- orthorhombic Br3I2NbRb2Se in #42: r²SCAN (remark: doubtful) average high-frequency dielectric constant 4.243, zero-frequency electronic refractive index (directional average) 2.060
- tetragonal Li2O4SiSr in #121: evGW@r2SCAN calculated bandgap 8.67 eV
- Ba3HfTiSnO9 in P3m1: LDA+U average high-frequency dielectric constant 5.003, zero-frequency electronic refractive index (directional average) 2.237, birefringence (ne − no) -0.008
- VMo in Imma, on the lattice of NbMo: r²SCAN room-temperature resistivity 17.8 μΩ·cm
- Ta2Pb in Cmcm: GGA-PBEsol N(E) within ~0.2 eV of EF 0.549 states/eV per atom, GH 73.23 GPa, Young's modulus (Voigt–Reuss–Hill average) 191.5 GPa, polycrystalline Poisson's ratio ν (Hill average) 0.307, longitudinal wave velocity of the polycrystalline aggregate 4.014 km s⁻¹, aggregate shear-wave velocity VS 2.117 km s⁻¹
- rhombohedral ordered Ga0.5Al0.5N in #166, at p = 6 GPa: PET-OMAD-S (machine-learned potential) cell volume per atom 8.6 Å3/atom
- orthorhombic Al2Ga2N3P in #35: M11-L average electron effective mass 0.26 m_e
- rhombohedral MgO3Zr in #161: GGA-PBEsol calculated minimum direct band gap 4.773 eV
- Cd3Hg5S6Se2 in P3m1: Stillinger-Weber (force field) B0 62 GPa
- tetragonal OSbYZn in #129: r²SCAN mass per unit volume 6.204 g/cm^3, mean nearest-neighbour distance 2.489 angstrom, cell parameter a 4.070 angstrom, c-axis length 9.439 angstrom, mean distance between the antimony site and the 4 closest atoms 2.701 angstrom
- wurtzite AlAs: rMS-RPBEl calculated bandgap 2.02 eV [experimental value: AlAs (F-43m): band gap = 2.17 eV (298 K)]
- orthorhombic MgO4S in #63, at p = 7.5 GPa: LDA B0 120 GPa [experimental value: MgO4S (Cmcm): bulk modulus = 64.11 GPa (neutron powder diffraction to 6.4 GPa at room temperature)]
- cubic CTi: GGA-PBEsol (remark: without LO-TO splitting) highest Γ-point phonon frequency 542 cm⁻¹
- Na2In2Se3Te in C2: AK13 calculated bandgap 2.83 eV
- tetragonal MoRu2Ti3 in #123: PET-OMat-S (machine-learned potential) GH 73.03 GPa, Young's modulus (Voigt–Reuss–Hill average) 194.8 GPa, elastic modulus C11 326.5 GPa, elastic modulus C12 141.6 GPa, elastic modulus C13 125.9 GPa, elastic modulus C33 319.8 GPa
- MnP-type NiSi: HSE (remark: doubtful: it includes the strain energy of another functional's geometry) enthalpy of formation -0.53 eV atom⁻¹ [experimental value: formation enthalpy = -20.6 kcal/mol, or -0.447 eV/atom (298 K)]